{"compound": "CrCoRh2", "space_group": "No. 47", "method": "DFT-r2SCAN", "volume [Å³ per atom]": 13.1}
{"compound": "Fr3Cu3Ta2S8", "space_group": "No. 5", "method": "r2SCAN+rVV10", "volume [Å³ per atom]": 27.7}
{"compound": "Mo3Te2Se7Br10", "space_group": "No. 2", "method": "r2SCAN+rVV10", "volume [Å³ per atom]": 31.0, "lab value": "volume 30.88 Å³/atom (295 K, diffraction)"}
{"compound": "Fr5BrF4", "space_group": "No. 12", "method": "r2SCAN+rVV10", "volume [Å³ per atom]": 32.2}
{"compound": "Y2AgGa3", "space_group": "No. 194", "method": "DFT-r2SCAN", "volume [Å³ per atom]": 20.8}
{"compound": "Sc5Co5Ga", "space_group": "Cmcm", "method": "DFT-r2SCAN", "volume [Å³ per atom]": 16.5}
{"compound": "La2Rh2AuSi3", "space_group": "No. 38", "method": "DFT-r2SCAN", "volume [Å³ per atom]": 19.5}
{"compound": "Ca2AgAu4Si3", "space_group": "No. 115", "method": "DFT-r2SCAN", "volume [Å³ per atom]": 19.7}
{"compound": "MgZnTe2", "space_group": "No. 31", "method": "r2SCAN+rVV10", "volume [Å³ per atom]": 30.7}
{"compound": "La2PdO4", "space_group": "No. 130", "method": "DFT-r2SCAN", "volume [Å³ per atom]": 16.1, "lab value": "La2PdO4 (I4/mmm): volume 14.82 Å³/atom (diffraction)"}
{"compound": "MgIn3Sn4", "space_group": "No. 123", "method": "DFT-r2SCAN", "volume [Å³ per atom]": 26.0}
{"compound": "Y12Ni6Pt", "space_group": "Im-3", "method": "DFT-r2SCAN", "volume [Å³ per atom]": 23.3}